When 312 MAX phase C<sub>2</sub>GeTi<sub>3</sub> (-1% uniaxial strain along [1-100]) is calculated with PET-OMAD-S (machine-learned potential), the V/N is 11.9 Å3/atom.

We ran DFT (PBEsol) on HfO<sub>3</sub>Zn (R3c, no. 161) and found that its V/N is 11.4 Å3/atom.

We ran r2SCAN+rVV10 on C<sub>3</sub>Ge<sub>4</sub>Si<sub>4</sub>Zr<sub>3</sub> (R3m, no. 160) and found that its V/N is 17.1 Å3/atom.

When CuAu-ordered Ga2SbAs (P-4m2) (-1.6% biaxial strain in the (110) plane) is calculated with DFT (PBE), the V/N is 26.4 Å3/atom.

In the lab, unstrained CoFe (Pm-3m) shows a volume of 11.66 Å³/atom (diffraction). We ran MEAM (force field) on B2 CoFe (Pm-3m) (+1.6% uniaxial strain along [001]) and found that its V/N is 11.7 Å3/atom.

When CuPt-ordered InGaP2 (R3m) (-1.5% biaxial strain in the (0001) plane) is calculated with PBE+D3(BJ), the V/N is 22.5 Å3/atom.

We ran DFT-LDA on Bi<sub>2</sub>HgPb (P4/mmm, no. 123) and found that its V/N is 27.8 Å3/atom.

When N<sub>4</sub>O<sub>4</sub>SbTa<sub>3</sub> (Cm, no. 8) is calculated with r2SCAN meta-GGA, the V/N is 13.6 Å3/atom.

When BaSrTi2O6 (P4/mmm) (at 6 GPa) is calculated with PBEsol+U, the V/N is 12.0 Å3/atom.

When W2Ni (Fm-3m) is calculated with r2SCAN+rVV10, the V/N is 15.7 Å3/atom.

When Zr3Ge3N8 (R3) is calculated with PET-OMAD-S (machine-learned potential), the V/N is 12.4 Å3/atom.

We ran DFT (PBE) on GeTi (F-43m, no. 216) and found that its V/N is 25.0 Å3/atom.

We ran DFT (PBE) on Mo<sub>5</sub>N<sub>8</sub>Ti<sub>3</sub> (Pmm2, no. 25) and found that its V/N is 9.9 Å3/atom.

We ran SCAN on NbMo (Cmmm) (+3% biaxial strain in the (100) plane) and found that its V/N is 17.2 Å3/atom.

Experiment gives unstrained C (Fd-3m) a volume of 5.67 Å³/atom (303 K, diffraction). When cubic diamond (C) (+3% biaxial strain in the (001) plane) is calculated with CHGNet 0.3.0+D3(BJ) (machine-learned potential), the V/N is 5.8 Å3/atom.

When AlN<sub>5</sub>Sc<sub>4</sub> (R-3m, no. 166) is calculated with PET-OMAD-S (machine-learned potential), the V/N is 10.6 Å3/atom.

When Ge<sub>6</sub>HfSi<sub>5</sub> (Cm, no. 8) is calculated with SevenNet-l3i5 (machine-learned potential), the V/N is 21.4 Å3/atom.

We ran DFT (PBE) on AgO<sub>2</sub>Y (P6<sub>3</sub>/mmc, no. 194) and found that its V/N is 16.8 Å3/atom.

When B2 PtAl (Pm-3m) is calculated with DFT (PBEsol), the V/N is 14.3 Å3/atom.

When S<sub>4</sub>Se<sub>4</sub>W<sub>3</sub>Zr (P-6m2, no. 187) (+2.4% biaxial strain in the (0001) plane) is calculated with optB88-vdW, the V/N is 21.6 Å3/atom.

We ran DFT (PBEsol) on AlBN<sub>2</sub> (P3m1, no. 156) (at 16 GPa) and found that its V/N is 7.8 Å3/atom.

We ran Stillinger-Weber (force field) on Cd<sub>4</sub>S<sub>3</sub>Se (P3m1, no. 156) and found that its V/N is 25.5 Å3/atom.

Experiment gives ReO3 (Pm-3m) a volume of 13.02 Å³/atom (diffraction). We ran DFT (PBE) on cubic ReO3 (Pm-3m) and found that its V/N is 13.6 Å3/atom.

When OsSi (P213) is measured, the volume is 13.22 Å³/atom (diffraction). When OsSi (Pm-3m) is calculated with DFT (PBEsol), the V/N is 12.6 Å3/atom.

In experiments on Lu2O3 (I213), the volume is 13.94 Å³/atom (diffraction). We ran PBEsol+D3 on Lu<sub>2</sub>O<sub>3</sub> (P-3m1, no. 164) and found that its V/N is 12.4 Å3/atom.

When Pb2SSe (R-3m) (at 1 GPa) is calculated with DFT-LDA, the V/N is 25.3 Å3/atom.

When FH<sub>6</sub>NaO<sub>6</sub>Te (R3, no. 146) is calculated with DFT (PBEsol), the V/N is 9.2 Å3/atom.

Experiment gives unstrained CTi (Fm-3m) a volume of 10.13 Å³/atom (diffraction). When rocksalt CTi (-0.75% biaxial strain in the (001) plane) is calculated with PET-OMat-S (machine-learned potential), the V/N is 10.1 Å3/atom.

Experiment gives Br2O11Te6 (Cmcm) a volume of 16.93 Å³/atom (diffraction). We ran MACE-MPA-0 (machine-learned potential) on Br<sub>2</sub>O<sub>11</sub>Te<sub>6</sub> (Cmcm, no. 63) and found that its V/N is 18.4 Å3/atom.

We ran PET-OMat-S (machine-learned potential) on MgSc4CdAl2 (R-3m) (-2% biaxial strain in the (10-10) plane) and found that its V/N is 20.3 Å3/atom.

When CN<sub>3</sub>Ti<sub>8</sub> (P2/m, no. 10) is calculated with PET-OMat-S (machine-learned potential), the V/N is 12.6 Å3/atom.

In experiments on O2Zr (Fm-3m), the volume is 10.99 Å³/atom (diffraction). When cubic O<sub>2</sub>Zr (Fm-3m, no. 225) is calculated with r2SCAN+rVV10, the V/N is 10.9 Å3/atom.